Simulation summary

Calculations on In₃₂P₃₁S (P4̄3m) with r²SCAN+rVV10 yield a volume of 25.6 Å³ per atom.
Calculations on MnCo₅Ga₆ (Immm) with DFT (r2SCAN) yield a volume of 12.1 Å³ per atom.
With DFT (r2SCAN), we obtain for TmCoB (P4/nmm) a volume of 14.9 Å³ per atom.
With DFT (r2SCAN), we obtain for Fe₂NiB (Pnma) a volume of 9.8 Å³ per atom.
Calculations on double perovskite Ba₂ScTaO₆ with DFT (r2SCAN) yield a volume of 14.0 Å³ per atom.
Calculations on SnIrO₄ (Cmmm) with DFT (r2SCAN) yield a volume of 11.5 Å³ per atom.
Calculations on Sr₂₃Ca₈CrO₃₂ (P4/mmm) with r²SCAN0 yield a volume of 16.0 Å³ per atom.
Calculations on CaIn₂P₂ (P6₃/mmc) with hybrid DFT (HSE06) yield a volume of 24.8 Å³ per atom. In experiments on CaIn2P2 (P63/mmc), the volume is 24.39 Å³/atom (90 K, diffraction).
With r²SCAN+rVV10, we obtain for NaCuTe (P4/nmm) a volume of 22.1 Å³ per atom. In experiments on it, the volume is 22.73 Å³/atom (diffraction).
Calculations on ordered W₀.₈Mo₀.₂ (R3̄m) with DFT (r2SCAN) yield a volume of 15.8 Å³ per atom.
Calculations on ZrZn₂Ge₂ (Cmcm) with DFT (r2SCAN) yield a volume of 16.6 Å³ per atom.
With HSE06+D3, we obtain for kesterite Ag₂ZnSnTe₄ a volume of 30.6 Å³ per atom.